Computed values

When Ba7MnTa16O48 [#162] is calculated with r2SCANh (remark: the magnetic order is undecided), the net spin moment is 0.1 Bohr magnetons per atom.
We ran r2SCAN+rVV10 on VBO4 [I-4] and found that its net spin moment is 0.0 Bohr magnetons per atom.
When Bi4Se3S3 [#26] is calculated with r2SCAN+D4, the net spin moment is 0.0 Bohr magnetons per atom.
When the (0001) surface of Sn4P2S [R-3m] is calculated with r2SCAN+rVV10, the electron work function is 4.0 eV.
We ran G0W0 with spin-orbit coupling on K2Sc2B2TeO10 [#14] and found that its calculated bandgap energy is 6.0 eV.
We ran r²SCAN on Cu2SnSeS2 [Cmc21] and found that its net spin moment is 0.0 Bohr magnetons per atom.
We ran r²SCAN on the (10-11) Zr5Sb3P surface [#193] and found that its electron work function is 3.9 eV.
We ran r²SCAN on MgB2C2 [#72] and found that its calculated bandgap energy is 1.0 eV.
When Zr3Cu4Ge2 [#189] is calculated with RPBE, the adsorption energy of atomic hydrogen at the GGA-RPBE level is -0.75 eV.
When Ca3Bi2O [#55] is calculated with r2SCAN+rVV10, the K0 is 41 GPa.
When the (111) Tc5Si3 surface [#140] is calculated with GGA-PBEsol, the electron work function is 4.7 eV.
We ran r²SCAN on the (013) Nd2Co2Ga surface [#71] and found that its E_surf is 1.1 J m-2.
When CaAs2P [#2] is calculated with r2SCAN+rVV10, the shear modulus μ is 31 GPa and the Young's modulus (Y) is 77 GPa.
We ran r²SCAN on chalcopyrite-type AgFeS2 and found that its K0 is 66 GPa.
When CrB-type ScSi [#63] is calculated with r²SCAN, the ΔHf is -0.9 eV atom⁻¹.
We ran band alignment (HSE06, as a correction to r2SCAN+rVV10) on the (102) surface of Ag2ZnSnS4 [I-42m] (against: GaAs) and found that its ΔEc relative to GaAs (HSE06) is -1.15 eV, its Ev(GaAs) − Ev at the HSE06 level is 1.05 eV and its lower of the HSE06 electron and hole injection barriers from GaAs is -1.15 eV.
We ran vdW-DF-cx on Bi2MnTe4 [#166] and found that its ΔHf is -0.2 eV atom⁻¹.
We ran r²SCAN on Zr6Tl2O [#225] and found that its K0 is 120 GPa.
We ran r²SCAN on Sr6Co4O13 [#65] and found that its elongation of the Wulff shape is 1.02, its flatness of the equilibrium crystal shape is 1.29, its surface area fraction of the dominant form on the equilibrium crystal shape is 39 %, its average surface energy γ_avg of the Wulff particle is 0.817 J m-2, its nanoparticle formation energy (size 5 nm) is -2.127 eV atom⁻¹ and its sphericity of the equilibrium crystal shape is 0.88.
When the (101) surface of AgCuInGaTe4 [I-4] is calculated with r²SCAN, the E_surf is 0.3 J m-2.
When CuAlTeSe [#9] is calculated with the study of doping limits (r2SCAN, against HSE06's band edges), the n-type dopability limit below the conduction-band minimum (CBM) is 1.19 eV, the Fermi-level limit for hole doping, measured upward from the top of the valence band is -0.12 eV and the max(n-type doping limit below CBM, p-type doping limit above VBM) is 1.19 eV.
When CaAl2S4 [#70] is calculated with HSE, the calculated bandgap energy is 4.6 eV. Measurements on CaAl2S4 (Fddd) find an optical gap of 4.83 eV (at 13 K, by optical absorption, on a single crystal).
We ran HSE on LiTa3O8 [#15] and found that its net spin moment is 0.0 Bohr magnetons per atom.
We ran r²SCAN on K2HoMoO4(PO4) [#73] and found that its atomic volume is 16 A^3/atom.
We ran r²SCAN on KZn4As2P [#123] and found that its ΔHf is -0.4 eV atom⁻¹.
When the (10-17) ZnSn(BO3)2 surface [#148] is calculated with r²SCAN, the E_surf is 1.0 J m-2.
We ran r2SCAN+D4 on ZnPSeS2 [#12] and found that its calculated bandgap energy is 2.2 eV.
We ran r²SCAN on the (0001) Li2GeF6 surface [#150] and found that its E_surf is 0.5 J m-2.
We ran r2SCAN+U on Li4Cr5Ti3O16 [Cm] and found that its net spin moment is 0.5 Bohr magnetons per atom.
We ran r2SCAN+U on the (10-2) surface of Ni2V4O9 [P-1] (on: anion) and found that its H adsorption energy at an anion site is -0.75 eV.
We ran r2SCAN+rVV10 on Hf4GeC2 [#63] and found that its net spin moment is 0.0 Bohr magnetons per atom.
We ran r2SCAN+D4 on Ta2MoTe6 [C2/m] and found that its atomic volume is 27 A^3/atom.